Calculations on niobium carbide (Nb3C4) (#71) with DFT-HSE06 yield a lowest optical phonon at the zone centre (negative if imaginary) of 59.90 cm⁻¹.
With DFT-PBEsol, we obtain for Sr2Ta2O7 (strontium pyrotantalate) (#12) a volume of 17.7 Å³ per atom. When Sr2Ta2O7 (Cmc21) is measured, the volume is 13.84 Å³/atom (diffraction).
With DFT-r2SCAN, we obtain for intermetallic Co2IrAl4 (#166) a bulk modulus of 169 GPa.
Calculations on Al7NAs6 (#160) with DFT-r2SCAN yield a volume of 21.0 Å³ per atom.
With MS2, we obtain for 1T-titanium(IV) selenide (#164) (+1.5% uniaxial strain along [1-100], other dimensions held) a reflectance at 589 nm of 39.56 %, a refractive index at 589 nm of 2.060, an extinction coefficient at 589 nm of 2.066, a refractive index at 193 nm of 1.002 and an extinction coefficient at 193 nm of 1.556. As measured, unstrained TiSe2 (P-3m1) has a refractive index of 5.92.
Calculations on intermetallic Rh2CoNiAl4 (#166) with PET-OMat-S (machine-learned potential) yield a lowest optical phonon at the zone centre (negative if imaginary) of 117.4 cm⁻¹.
With DFT (LDA), we obtain for Mg2LuBiO6 (R3) a hole mass (harmonic mean over directions) of 2.889 m_e.
With HSE06+D3(BJ), we obtain for C40H24S2 (#2) (at 1 GPa) a calculated smallest direct gap of 1.117 eV. Experimentally, C40H24S2 (P-1) has an optical gap of 1.81 eV (film, UV-vis absorption onset).